DFT results

According to HISS, a (11-20) slab of Mg2NiO3 (space group P-3m1) (4.5 Å slab) (remark: doubtful: the run may have ended in a false, metastable or unconverged electronic or spin state) has a largest spin moment on one atom of 1.597 μB. According to HSE, substitutional yttrium on the titanium site in anatase (TiO2) (1 out of 18) has a lattice constant a of 3.785 Å, a lattice constant c of 9.712 Å, a mean distance from the doped site to its 6 nearest neighbours of 2.170 Å and a change in volume per atom of 2.617 %. According to r2SCAN+D3(BJ), a neutral S vacancy in Ga2SeS (space group R-3m) (32-atom cell, from the pure elements) has a defect formation energy of 3.71 eV. At the BEEF-vdW level, a (010) slab of KRuO3 (space group P2_1/c) (8.2 Å slab) (remark: doubtful: the cells may be in different spin or electronic states, so their differences needn't come from the stated change) shows a largest spin moment on one atom of 0.527 μB. At the GGA-PBEsol level, TaAu5 (space group C2/m) shows a volume of 17.1 Å³ per atom. According to GGA-PBEsol, a (0001) slab of TiCo3 (space group R-3m) (6.1 Å slab) has a work function of 4.92 eV. According to HSE, NiAgAl3 (space group R3m) (remark: doubtful: it includes the strain energy of another functional's geometry) has an energy of formation of -0.04 eV per atom. According to r²SCAN, a (010) slab of MgHg2Te3 (space group Imm2) (13.8 Å slab) has a computed smallest direct gap of 1.180 eV. According to r²SCAN, CaAg2Cu9 (space group C2/m) has a lattice constant a of 8.572 Å, a lattice constant b of 4.949 Å and a lattice constant c of 8.425 Å. At the rev-vdW-DF2 level, Zr2TiPtS8 (space group P2/m) shows a volume of 20.6 Å³ per atom. At the LAK level, substitutional sulfur on the bromine site in K2OsBr6 (space group Fm-3m) (with 16.7% sulfur) shows a density of states within about 0.4 eV of the Fermi level of 0.433 states/eV per atom. At the HSE level, substitutional nickel on the copper site in Sr2CuCrO3S (space group P4/nmm) (with 25% nickel) shows a net spin moment of the cell of 13 μB and a largest spin moment on one atom of 2.487 μB. According to GGA-PBEsol, Ba4Ge2O (space group P2_1/m) has a density of states within about 0.4 eV of the Fermi level of 0.393 states/eV per atom. At the r²SCAN level, a neutral indium vacancy (5-fold site) in Cd2In2O5 (space group R3m) (supercell size: 36 atoms, reference: pure elements) shows a defect formation energy of 8.61 eV. According to HSE, a (010) slab of MnPt6Zn5 (space group Cmmm) (12.0 Å slab) (remark: not the ground state) has a computed band gap of 0.00 eV. According to r2SCAN+rVV10, substitutional iron on the nickel site (next to 1 Ge and 11 Ni) in Ni8Ge (space group I4/mmm) (1 out of 24) (remark: doubtful: it includes the strain energy of another functional's geometry) has a substitution energy of -0.21 eV. At the PET-OMAD-S+D3(BJ) (machine-learned potential) level, In6Al2Sb5PAs2 (space group Imm2) shows an energy of formation of -0.04 eV per atom. At the r²SCAN level, Ca4Fe4P4CN3 (space group I4mm) shows a density of states within about 0.4 eV of the Fermi level of 0.403 states/eV per atom and an energy of mixing from CaFePN and CaFePC in the P4/nmm structure of 9.076 meV/atom. At the GGA-PBEsol level, substitutional selenium on the oxygen site (next to 1 Ge and 1 Hf) in Sr3HfGe2O9 (space group P-3m1) (1 out of 27) shows a computed widest gap near the Fermi level of 1.830 eV and a computed gap between filled and empty levels of 1.830 eV. According to PET-OMat-S (machine-learned potential), a (11-20) slab of KTmS2 (space group R-3m) (6.0 Å slab) has a surface energy of 0.73 J/m². At the HSE level, RbScS2 (space group R3m) shows a volume of 24.4 Å³ per atom. Experiment gives RbScS2 (R-3m) a volume of 23.98 Å³/atom (293 K, diffraction). According to HSE, Sc3CoIn3Ge2 (space group P-62m) (remark: doubtful: it includes the strain energy of another functional's geometry) has an energy of formation of -0.50 eV per atom. According to r²SCAN, W substituting for Ti (site 3 of 3) in HfNbTi3C5 (space group R3m) (1 in 12) has a density of states within about 0.4 eV of the Fermi level of 0.234 states/eV per atom. At the BEEF-vdW level, SnGe3Si12 (space group Cm) shows a computed gap between filled and empty levels of 0.093 eV. According to HISS, RuB (space group P-6m2) has a density of states within about 0.4 eV of the Fermi level of 0.201 states/eV per atom. At the MACE-MPA-0 (machine-learned potential) level, a (110) slab of Hf2RuRh (space group P4/mmm) (6.8 Å slab) shows a surface energy of 1.74 J/m². At the GGA-PBEsol level, Na2YScSe4 (space group P2/m) shows a mean electronic relative permittivity of 6.769 and a long-wavelength refractive index (mean over directions) of 2.602. At the MACE-MPA-0 (machine-learned potential) level, BaSrCuO3 (space group C2/c) shows a transverse speed of sound in a polycrystal of 2.847 km/s and an elastic Debye temperature of 372.5 K. According to GGA-PBEsol, monoclinic LaTaO4 has a lattice constant a of 7.630 Å, a lattice constant b of 5.536 Å, a lattice constant c of 7.796 Å, a density of 7.888 g/cm³, a mean distance to the nearest neighbour of 2.031 Å and a β of the conventional cell of 101.1 °. Experimentally, LaTaO4 (P21/c) has a = 7.701, b = 5.561 Å (monoclinic P21/c, ceramic, powder XRD, on the paper's own axes). According to GGA-PBEsol, the (11-20) surface of CoNiCu6 (space group R3m) (5.0 Å film) has a surface energy of 2.14 J/m². At the PET-MAD-S 1.6 (machine-learned potential) level, a (100) slab of BaMgCu (space group P4/nmm) (10.8 Å slab) shows a surface energy of 0.65 J/m². At the DFT-LDA level, a (010) slab of MgRuGa2 (space group P2_1/c) (11.1 Å slab) shows a density of states within about 0.2 eV of the Fermi level of 0.553 states/eV per atom.